At the PBE+D3(BJ) level, ZrSn4S8Se2 [#156] (+1.5% (0001) biaxial strain) shows a volume of 23.4 A^3/atom.

According to MACE-MPA-0 (machine-learned potential), CuGaOTe [#156] (at 1.5 GPa) has a volume of 18.8 A^3/atom.

At the r2SCAN meta-GGA level, RuW7 [#229] (+1.6% strain applied along the [111] axis) shows a volume of 15.6 A^3/atom.

At the PET-MAD-S 1.6 (machine-learned potential) level, Ge2ZrSnO6 [#160] (at 3 GPa) shows a volume of 13.7 A^3/atom.

At the MACE-MPA-0+D3(BJ) (machine-learned potential) level, BaPbHf2O6 [Pmm2] (+2.4% uniaxial strain along [001]) shows a volume of 14.7 A^3/atom.

When unstrained NaCl (Fm-3m) is measured, the volume is 22.19 Å³/atom (diffraction). At the revPBE level, rock-salt NaCl [Fm-3m] (+1% uniaxial strain along [001]) shows a volume of 24.6 A^3/atom.

At the DFT (PBE) level, Cd3ZnSe4 [P21] (+1.5% uniaxial strain along [001]) shows a volume of 27.9 A^3/atom.

According to rVV10, WCrS4 [#187] has a volume of 17.7 A^3/atom.

According to MACE-MPA-0 (machine-learned potential), La2FeAlO6 [#123] (at 3 GPa) has a volume of 11.5 A^3/atom.

According to SevenNet-l3i5 (machine-learned potential), GaAl3P2Sb2 [#115] (+3% (001) biaxial strain) has a volume of 25.5 A^3/atom.

At the PBE+D3(BJ) level, HfZrSnSe6 [P3m1] shows a volume of 24.8 A^3/atom.

According to PET-OMat-S (machine-learned potential), LaIr3 [R-3m] has a volume of 18.8 A^3/atom.

According to DFT (PBE), CdHgSe2 [#115] has a volume of 30.2 A^3/atom.

At the DFT (PBEsol) level, Rb3Ca2Cl7 [#139] (+1% (110) biaxial strain) shows a volume of 31.8 A^3/atom.

At the r2SCAN meta-GGA level, Sc2InAlO6 [R3] (at 6 GPa) shows a volume of 10.8 A^3/atom.

According to DFT (PBE), RuCoPdNi [Pmmm] has a volume of 13.0 A^3/atom.

At the MACE-MPA-0+D3(BJ) (machine-learned potential) level, HfSSe [#6] shows a volume of 22.7 A^3/atom.

According to CHGNet 0.3.0+D3(BJ) (machine-learned potential), Sc2InN3 [#164] (+1% strain applied along the [0001] axis) has a volume of 11.6 A^3/atom.

At the r2SCAN meta-GGA level, FeCr2Se4 [#227] shows a volume of 20.7 A^3/atom.

At the MACE-MPA-0 (machine-learned potential) level, K3TaNb2O9 [#99] (+2% strain applied along the [110] axis) shows a volume of 13.6 A^3/atom.

Experiment gives Ti (Im-3m) a volume of 17.68 Å³/atom (298 K, diffraction). At the DFT (PBEsol) level, titanium [#229] shows a volume of 16.5 A^3/atom.

At the r2SCAN meta-GGA level, Cr3TaCN3 [#156] shows a volume of 8.9 A^3/atom.

At the PBE+D3(BJ) level, Al2Se2Te [R3m] shows a volume of 22.7 A^3/atom.

According to DFT (PBEsol), Li2TaNbO6 [#148] has a volume of 10.6 A^3/atom.